Simulation summary

According to r2SCAN, orthorhombic AgCd2GaO4 (No. 40) has an E − E(I-42m ordering) of 45.93 meV per atom. At the mTASK level, trigonal SrPb2Te3 (No. 164) shows a computed direct band gap of 2.360 eV. According to PET-OMAD-S (machine-learned potential), tetragonal Sc4ZrZn5 (No. 123) has a V/N of 17.9 Å^3/atom. According to SevenNet-0 (machine-learned potential), rhombohedral RuTi2NbN4 (No. 160) has a heat of formation of -0.97 eV/atom. At the WC level, tetragonal MoWO6 (No. 99) (remark: doubtful: it includes the strain energy of another functional's geometry) shows a heat of formation of -2.08 eV/atom. At the r2SCAN level, monoclinic Ge5Te7 (No. 12) (remark: doubtful) shows a density of states within about 0.4 eV of the Fermi energy of 0.510 states/eV per atom. At the SevenNet-0 (machine-learned potential) level, tetragonal HoSb2O4Cl (No. 123) (remark: without LO-TO splitting) shows an ω_max(Γ) of 537 cm⁻¹. According to r2SCAN, MgAl2O4 (Cmcm) has a cell parameter a of 2.771 angstrom, a lattice parameter b of 9.158 angstrom, a c of 9.365 angstrom, a mass density of 3.977 g cm⁻³, a ⟨dNN⟩ of 1.897 angstrom and a shortest Al–X distance (X in the first shell) of 1.835 angstrom. When it is measured, a = 2.79, b = 9.213, c = 9.397 Å (single crystal, single-crystal X-ray diffraction, on the paper's own axes). When MgAl2O4 (spinel, Fd-3m) is measured, the density is 3.58 g/cm³ (transparent ceramic). At the r2SCAN level, triclinic In2GaAl2BAs6 (No. 1) (P1 order with 60% unlike pairs) shows a mass density of 4.929 g cm⁻³, a ⟨dNN⟩ of 2.368 angstrom, a cell parameter a of 7.994 angstrom, a lattice parameter b of 8.059 angstrom and a c of 10.54 angstrom. According to PET-OMat-S (machine-learned potential), MgMnSe2 (P-4m2) has a V/N of 26.3 Å^3/atom. According to HSE06, trigonal Ge2Ga2S5 (No. 164) (remark: doubtful: it includes the strain energy of another functional's geometry) has a heat of formation of -0.36 eV/atom. According to SevenNet-0 (machine-learned potential), triclinic InSeO3H (No. 2) has a compression modulus of 32 GPa. According to r2SCAN, trigonal In3Al3Sb2As4 (No. 156) has a strong-absorption edge at α = 10 × 10⁴ cm⁻¹ of 2.152 eV, a reflectance at 589 nm of 36.02 %, a refractive index at 589 nm of 3.956, a k at 589 nm of 0.412, a refractive index at 193 nm of 1.101 and a k at 193 nm of 2.425. According to LDA+U, tetragonal Cs5CoSO2 (No. 123) has a computed energy gap of 1.20 eV. According to PBEsol, double perovskite Sr2AlTaO6 (No. 225) (+1.5% biaxial strain in the (110) plane, other dimensions held) (remark: doubtful) has a directional harmonic mean hole mass ⟨1/mh*⟩⁻¹ of 1.135 m0. According to PBEsol, tetragonal FeCo5Al4 (No. 123) (at 10 GPa) has a total magnetic moment per atom of 0.50 μB per atom. At the r2SCAN level, cubic NbVCl6 (No. 225) shows a heat of formation of -1.41 eV/atom. At the r2SCAN level, orthorhombic Mn5NiCo6 (No. 65) shows a heat of formation of -0.10 eV/atom. At the PBEsol level, BaAl2HfO6 (R-3) shows a computed energy gap of 4.14 eV. At the r2SCAN+rVV10 level, monoclinic Sn3Te4 (No. 14) shows a density of states within about 0.4 eV of the Fermi energy of 0.448 states/eV per atom. At the HSE06 level, LaYCu2Ni2 (P-3m1) shows a density of states within about 0.2 eV of the Fermi energy of 0.436 states/eV per atom. At the PBEsol+SOC level, L12 Fe3Ga (Pm-3m) (spins up-up-down) shows a density of states within about 0.2 eV of the Fermi energy of 1.239 states/eV per atom, a maximum local spin moment of 1.907 μ_B, a maximum absolute local orbital moment of 0.070 μ_B and a relative energy ΔE (FM start = 0) of 236.0 meV per Fe atom. In experiments on Fe3Ga (Fm-3m), the ordered moment is 2.5 μB (for Fe). According to TASK, orthorhombic Cs2PtBi2 (No. 63) (on the lattice of Cs2PtSb2) has a me* of 0.57 m0. At the mBJ level, Cd5Se4Te (R3m) shows a computed energy gap of 1.24 eV. Experiment gives CdSe0.8Te0.2 (alloy, P63mc) a band gap of 1.56 eV (film, optical absorption). At the LDA level, trigonal RePtS3Se (No. 156) shows a density of states within about 0.2 eV of the Fermi energy of 0.749 states/eV per atom, a spin polarization near the Fermi level of 21.79 % and a maximum local spin moment of 0.502 μ_B. At the r2SCAN level, trigonal Ge2Bi2Te5 (-0.8% biaxial strain in the (0001) plane) shows a directional harmonic mean hole mass ⟨1/mh*⟩⁻¹ of 0.135 m0. According to HSE06, orthorhombic NiZn2O4 (No. 74) (-0.75% biaxial strain in the (010) plane) (remark: doubtful) has a computed direct band gap of 0.944 eV. According to r2SCAN+rVV10, C15 CaPd2 (Fd-3m) has a V/N of 18.6 Å^3/atom. According to PET-OMAD-S (machine-learned potential), rhombohedral CdScPS (No. 160) has a G_VRH of 9.76 GPa, a Hill Young's modulus EH of 27.88 GPa, a C11 of 77.86 GPa, a C12 of 55.02 GPa, a C13 of 54.37 GPa and a C33 of 98.99 GPa. According to DD-RSH-CAM, monoclinic Mg2TaN3 (No. 15) has a computed energy gap of 3.05 eV. According to MACE-MPA-0 (machine-learned potential), orthorhombic LaZr2Sn (No. 63) (remark: without LO-TO splitting) has an ω_max(Γ) of 167 cm⁻¹. At the CHGNet 0.3.0 (machine-learned potential) level, tetragonal Ga4AlP5 (No. 119) (at 4.5 GPa) shows a V/N of 19.8 Å^3/atom.